crystal & space group & case & method & average volume per atom [Å^3/atom] & lab value \\
\hline
9R-BaRuO3 & R-3m, #166 & ε_biax = +2% in the (0001) plane & GGA-PBEsol & 13.8 & unstrained BaRuO3 (R-3m): volume = 13.78 Å³/atom (diffraction) \\